DFT results

Crystal & Symmetry & Case & Method & Remark & Result & experiment \\
\hline
Fe3Al2Si & P-3m1, trigonal & - & r2SCAN & the magnetic order is undecided & net spin moment 0.00 μB per atom & - \\
Pr2Ni12Ge7 & P-6, hexagonal & - & r2SCAN & - & formation energy -0.44 eV atom⁻¹ & - \\
cubic GeTe & Fm-3m & - & r2SCAN+rVV10 & - & bulk modulus K 54 GPa & GeTe (R3m): bulk modulus = 36.7 GPa (resonant ultrasound spectroscopy at room temperature) \\
AuSn5Se4(1 1 0) slab & I4/m, tetragonal & slab: large & the study of adsorption in HSE06 (starting from r2SCAN+rVV10's structures) & - & E_ads of CO (HSE06) -0.04 eV & - \\
BiSbTe3 & P2/m, monoclinic & ruthenium incorporated on the bismuth sublattice & the study of a defect in HSE06 (with r2SCAN+rVV10's lattice and size correction) & - & defect acceptor ionization energy EA − EV calculated with HSE06 0.04 eV; min(ET − EV, EC − ET) for the deepest defect level in HSE06 0.04 eV & - \\
Sr2MgTeO6(1 1 0) slab & C2/m, monoclinic & - & r2SCAN & - & E_vac − E_VBM 4.58 eV & - \\
Cu2AlSe3 & Cc, monoclinic & - & r2SCAN & - & energy cost of the most favourable interchange of two atoms of different species 0.11 eV & - \\
ordered Sn0.5Ge0.5O2 & Cmmm, orthorhombic & - & rev-vdW-DF2 & - & formation energy -1.73 eV atom⁻¹ & - \\